Formula	Symmetry	System	Functional	Result	experiment
tantalum pentafluoride	I4/m, tetragonal	-	LDA	elastic constant C33 353.4 GPa; elastic constant C44 21.99 GPa; Poisson's ratio (Hill average) 0.226	-
rutile germanium dioxide	P4$_{2}$/mnm, tetragonal	at 5 GPa	PBEsol	elastic constant C33 562.6 GPa; elastic constant C44 150.3 GPa	GeO2 (rutile structure, P42/mnm) at ambient pressure: C33 599.4 GPa (298 K), C44 161.5 GPa (298 K)
titanium diselenide	P$\bar{3}$m1, trigonal	constrained to the SnSe$_{2}$ lattice	PBE+D3(BJ)	elastic constant C33 7.72 GPa; elastic constant C44 7.63 GPa; Poisson's ratio (Hill average) -0.015	unstrained TiSe2 (P-3m1): C44 14.3 GPa; unstrained TiSe2 (trigonal, P-3m1): C33 39 GPa (single crystal, inelastic neutron scattering)
ReSSe	P-6m2	-	PBE+D3(BJ)	elastic constant C33 72.21 GPa; elastic constant C44 26.02 GPa	-
HfAl$_{2}$PbO$_{6}$	P4/mmm, tetragonal	-	PBE	elastic constant C33 315.3 GPa; elastic constant C44 130.7 GPa; Poisson's ratio (Hill average) 0.245; longitudinal speed of sound in a polycrystal 6.413 km/s; transverse speed of sound in a polycrystal 3.728 km/s; elastic Debye temperature 564.3 K	-
MgNaAs	P4/nmm, tetragonal	-	PBEsol	elastic constant C33 65.86 GPa; elastic constant C44 15.98 GPa; Poisson's ratio (Hill average) 0.250; longitudinal speed of sound in a polycrystal 4.619 km/s; transverse speed of sound in a polycrystal 2.668 km/s; elastic Debye temperature 311.1 K	-
wurtzite cadmium oxide	P6$_{3}$mc, hexagonal	-	r²SCAN	elastic constant C33 94.55 GPa; elastic constant C44 19.25 GPa; Poisson's ratio (Hill average) 0.426; longitudinal speed of sound in a polycrystal 4.346 km/s; transverse speed of sound in a polycrystal 1.556 km/s; elastic Debye temperature 206.9 K	CdO (cubic, Fm-3m): Debye temperature 415 K
MgZnO2	R3m	-	PBEsol	elastic constant C33 220.7 GPa; elastic constant C44 35.97 GPa	-
selenium	P3$_{1}$21, trigonal	-	LDA	elastic constant C33 117.0 GPa; elastic constant C44 49.40 GPa; Poisson's ratio (Hill average) 0.225	C33 83.6 GPa (at room temperature, on a single crystal), C44 14.9 GPa (hexagonal, single crystal, 300 K), Poisson's ratio 0.27 (from measured elastic constants, ultrasonic)
WSSe	P$\bar{3}$m1, trigonal	-	PBE+D3(BJ)	elastic constant C33 67.75 GPa; elastic constant C44 21.69 GPa; Poisson's ratio (Hill average) 0.198	-
ZrSSe	P3m1, trigonal	-	PBE+D3(BJ)	elastic constant C33 47.31 GPa; elastic constant C44 13.30 GPa	-
LaSnPt2	P4/mmm	-	PBE	elastic constant C33 135.9 GPa; elastic constant C44 16.55 GPa; Poisson's ratio (Hill average) 0.400; longitudinal speed of sound in a polycrystal 3.268 km/s; transverse speed of sound in a polycrystal 1.337 km/s; elastic Debye temperature 161.1 K	-
NaLiAl2Se4	P4/mmm	on the lattice of NaLiSc2Se4	PBE	elastic constant C33 96.38 GPa; elastic constant C44 24.08 GPa	-
WMoSe4	P-6m2	-	rev-vdW-DF2	elastic constant C33 50.05 GPa; elastic constant C44 16.97 GPa; Poisson's ratio (Hill average) 0.207	-
BSbO4	I-4	-	PBEsol	elastic constant C33 48.68 GPa; elastic constant C44 22.61 GPa; Poisson's ratio (Hill average) 0.253; longitudinal speed of sound in a polycrystal 3.890 km/s; transverse speed of sound in a polycrystal 2.236 km/s; elastic Debye temperature 312.9 K	-
Sc$_{2}$InN$_{3}$	P$\bar{3}$m1, trigonal	-	PBEsol	elastic constant C33 384.9 GPa; elastic constant C44 102.3 GPa	-